Computed values

1. GaInLu$_{2}$O$_{6}$ [No. 187]: HSE06@PBE calculated energy gap 3.69 eV
2. sodium lanthanum titanate (NaLaTi$_{2}$O$_{6}$) [No. 123]: GGA-PBE volume per atom 11.9 A^3/atom
3. In3GaTe2Se2 [P3m1], +2.4% biaxial strain in the (0001) plane, other dimensions held: r2SCAN+D3(BJ) ΔE vs. the undeformed cell 8.551 meV per atom, mean in-plane stress (negative in compression) 1.750 GPa
4. ScGa2In3N6 [C2/m]: LDA directionally averaged hole effective mass (harmonic mean) 0.593 m0
5. ClPSi [No. 1]: GLLB-SC (remark: doubtful) electron effective mass 1.00 m0
6. silver ferrite (AgFeO$_{2}$) [No. 63], uniaxial [100] strain of +2%: r2SCAN+rVV10 magnetic moment per atom 0.00 μ_B/atom
7. Ni4GeSi3 [Pm], +2.4% biaxial strain in the (001) plane: LDA near-Fermi-level density of states (DOS, window half-width ≈ 0.2 eV) 0.248 states/eV per atom, ΔE vs. the undeformed cell 11.77 meV per atom, mean in-plane stress (negative in compression) 6.627 GPa
8. Ba2NiOsO6 [P-3m1]: PBE+U magnetic moment per atom 0.40 μ_B/atom; vs expt.: saturation moment per atom = 0.071 μB (powder, 5 K, SQUID isothermal magnetization)
9. C$_{2}$NbSb [No. 160]: PBE+D3(BJ) theoretical density 5.529 g/cm³, average nearest-neighbour interatomic distance 2.093 Å, unit-cell edge length a 3.389 Å, lattice parameter c 21.62 Å, ⟨d$_{NN}$⟩ (Nb site, 4-fold coordination) 2.046 Å
10. Ga$_{2}$SeTe [No. 187]: PBE+D3(BJ) compression modulus 29 GPa
11. copper gallium sulfide (CuGaS$_{2}$) [No. 166], (0001)-plane biaxial strain: -1.5%: GGA-PBEsol near-Fermi-level density of states (DOS, window half-width ≈ 0.2 eV) 0.377 states/eV per atom, mean Fermi velocity ⟨v$_{F}$⟩ 4.349 10⁵ m/s, ΔE vs. the undeformed cell 4.318 meV per atom, mean in-plane stress (negative in compression) -2.932 GPa
12. CoNi$_{2}$Pd$_{3}$Si$_{3}$ [No. 119], at 12 GPa: r²SCAN volume per atom 13.4 A^3/atom
13. CuInSSe [No. 160]: GGA-PBEsol unit-cell edge length a 3.745 Å, lattice parameter c 18.14 Å, theoretical density 6.545 g/cm³, average nearest-neighbour interatomic distance 2.577 Å
14. Ru3Nb2N5 [R-3m], on the lattice of Ti3Nb2N5: r²SCAN magnetic moment per atom 0.18 μ_B/atom
15. LaMnO3 [Pm-3m], at 12 GPa: GGA-PBE unit-cell edge length a 3.818 Å, theoretical density 7.217 g/cm³, average nearest-neighbour interatomic distance 2.067 Å, shortest O nearest-neighbour distance 1.909 Å, longest O–neighbour distance in the first coordination sphere 1.909 Å, relative change in volume ΔV/V$_{0}$ -6.373 %; vs expt.: LaMnO3 (Pnma) at ambient pressure: density = 6.84 g/cm³
16. Au5Cu3Sn8 [P2/m]: GGA-PBEsol calculated energy gap 0.00 eV
17. Ge$_{5}$Si$_{3}$ [No. 8], (001)-plane biaxial strain: +2%: r²SCAN unit-cell edge length a 14.95 Å, b-axis length 4.007 Å, lattice parameter c 6.783 Å, theoretical density 4.166 g/cm³, average nearest-neighbour interatomic distance 2.409 Å, shortest Si nearest-neighbour distance 2.400 Å
18. In$_{2}$N$_{5}$Sc$_{3}$ [No. 166], (0001)-plane biaxial strain: +3%: GGA-PBEsol volume per atom 12.3 A^3/atom
19. AlBiO$_{3}$ [No. 160]: LDA (VWN) directionally averaged hole effective mass (harmonic mean) 1.391 m0
20. AlLaNbO$_{6}$Pb [No. 131]: r²SCAN near-Fermi-level density of states (DOS, window half-width ≈ 0.4 eV) 0.297 states/eV per atom, relative energy vs. F$\bar{4}$3m ordering 8.395 meV per atom
21. trigonal Te [P3221]: r2SCAN+D3(BJ) (remark: without LO-TO splitting) highest-frequency Γ mode without LO–TO splitting 138 1/cm; vs expt.: highest zone-centre phonon = 141 cm⁻¹ (Raman at room temperature)
22. BaCuO$_{4}$Zr [No. 107], at 8 GPa: r2SCAN+rVV10 (remark: doubtful) near-Fermi-level density of states (DOS, window half-width ≈ 0.2 eV) 0.091 states/eV per atom
23. AlCu$_{2}$O$_{4}$Sc [No. 12], in the Cu$_{2}$InAlO$_{4}$ lattice: PBE+U (remark: doubtful) directionally averaged hole effective mass (harmonic mean) 4.292 m0
24. Fe2Co3Ni3 [Pmc21], +5.4% shear strain between [001] and [010]: LDA near-Fermi-level density of states (DOS, window half-width ≈ 0.4 eV) 1.018 states/eV per atom, spin polarization ratio near the Fermi energy -31.19 %, maximum site-projected spin moment 2.635 μB